First-principles data

## LuSi2TaO8 in I-4, +2.4% biaxial strain in the (001) plane
PBE results
(001) out-of-plane strain: -2.109 %

## Mg3ZnO4 in P-43m, -1% biaxial strain in the (001) plane
PBE results
mass density: 3.454 g/cm3
average nearest-neighbour interatomic distance: 1.988 Å
shortest O–neighbor distance in the first coordination shell: 1.984 Å
d_max from O to its first coordination shell: 2.015 Å
(001) out-of-plane strain: 1.386 %

## Sr₂OBr₂ in Cmmm
r2SCAN results
unit-cell parameter a: 5.500 Å
unit-cell parameter b: 13.62 Å
unit-cell parameter c: 3.568 Å
mass density: 4.361 g/cm3
average nearest-neighbour interatomic distance: 2.796 Å

## Bi₆SSe₄Te₄, nanosheet
LDA results
conduction-band effective mass: 0.09 mₑ

## TaN in P6̄2m
LDA results
electronic DOS in a window of about ±0.2 eV centered on the Fermi energy: 0.093 states/eV per atom

## Ga₂In₂MnLu in Cmcm
PBE results
heat of formation: -0.11 eV/atom

## YBCO (YBa2Cu3O7)
PBEsol results
cell volume per atom: 13.1 Å³ per atom
measured: volume = 13.24 Å³/atom (diffraction)

## AlScMgO₄ in R3m, +1.5% equibiaxial strain in (0001), other strain components zero
revTPSS results
calculated minimum direct band gap: 4.032 eV

## VMoSe3Te in P3m1
PBE+D3(BJ) results
electronic DOS in a window of about ±0.4 eV centered on the Fermi energy: 0.331 states/eV per atom
spin polarisation near the Fermi level: -24.28 %
max. atomic spin moment m_s: 0.847 Bohr magnetons

## Cu₂ThH₂ in P6/mmm
r2SCAN results
mass density: 9.783 g/cm3
average nearest-neighbour interatomic distance: 2.066 Å
unit-cell parameter a: 4.238 Å
unit-cell parameter c: 3.942 Å
mean bond length between the Cu site and its 2 nearest neighbours: 1.971 Å

## TaVO₄ in R3̄m, cell parameters taken from LuTaO₄
PBE results
calculated bandgap: 0.81 eV

## NbP in I4₁md
PET-OMAD-S (machine-learned potential) results
second-order elastic constant C44: 91.18 GPa
isotropic Poisson ratio (VRH): 0.276
speed of sound (longitudinal, polycrystalline): 6.752 km s⁻¹
polycrystalline transverse sound velocity: 3.757 km s⁻¹
θ_D^el: 498.8 K
measured: C44 = 109 GPa (tetragonal non-centrosymmetric, single crystal, 77 K, ultrasound pulse-echo)

## Co₆FeMn in P4/mmm, cell parameters taken from MnFePt₆
revPBE results
electronic DOS in a window of about ±0.2 eV centered on the Fermi energy: 1.333 states/eV per atom
spin polarisation near the Fermi level: -74.80 %
max. atomic spin moment m_s: 3.717 Bohr magnetons

## Nb₂HfFeO₈ in P2
PBE+U results
magnetic moment per atom: 0.33 μ_B/atom

## Cs₄HFCl₂ in Cmmm
PBE0@PBE results
calculated minimum direct band gap: 5.363 eV

## TaBiSr₂O₆ in Pmm2
r2SCAN+rVV10 results
conduction-band effective mass: 2.61 mₑ